Simulation summary

At the BEEF-vdW level, 1T-zirconium disulphide (space group P-3m1) shows an average volume per atom of 24.8 A^3/atom.

According to LAK, hafnium tin carbide MAX phase (space group P6<sub>3</sub>/mmc) has an average volume per atom of 17.8 A^3/atom.

When MgSiP2 (I-42d) is measured, the volume is 20.65 Å³/atom (diffraction). According to BLYP, chalcopyrite magnesium silicon diphosphide has an average volume per atom of 21.9 A^3/atom.

At the r²SCAN+rVV10 level, A15 Mo<sub>3</sub>Al shows an average volume per atom of 15.0 A^3/atom.

In experiments on MoSi2 (I4/mmm), the volume is 13.42 Å³/atom (diffraction). At the HSE06+D3 level, tetragonal moly disilicide shows an average volume per atom of 12.7 A^3/atom.

Measurements on Pt2Si (I4/mmm) find a volume of 15.49 Å³/atom (diffraction). According to MACE-MPA-0 (a learned potential that was trained on PBE), at its own relaxed structure and not DFT's, α-diplatinum silicide (remark: in space group Fm-3m) has an average volume per atom of 15.6 A^3/atom.

In experiments on Co1 Fe2 Ga1 (Fm-3m), the volume is 11.99 Å³/atom (diffraction). At the revPBE level, Co1 Fe2 Ga1 (space group F-43m) shows an average volume per atom of 12.1 A^3/atom.

As measured, Fe1 La4 S10 Sb2 (Pbcm) has a volume of 22.43 Å³/atom (293 K, diffraction). According to r²SCAN+rVV10, Fe1 La4 S10 Sb2 (space group Pbcm) has an average volume per atom of 22.4 A^3/atom.

As measured, TaSi2 (P6422) has a volume of 14.47 Å³/atom (diffraction). According to PET-OMat (a learned potential that was trained on PBE), at its own relaxed structure and not DFT's, C40 TaSi2 (space group P6422) has an average volume per atom of 14.7 A^3/atom.

Measurements on LaPt2 (Fd-3m) find a volume of 19.43 Å³/atom (diffraction). According to hybrid DFT (HSE06), C15 LaPt<sub>2</sub> (space group Fd-3m) has an average volume per atom of 19.8 A^3/atom.

When Nb3Pb (Pm-3n) is measured, the volume is 18.96 Å³/atom (diffraction). At the revTPSS level, A15 Nb3Pb (space group Pm-3n) shows an average volume per atom of 18.8 A^3/atom.

When Hf2Cu (I4/mmm) is measured, the volume is 18.64 Å³/atom (diffraction). According to BLYP, MoSi2-type Hf<sub>2</sub>Cu has an average volume per atom of 19.5 A^3/atom.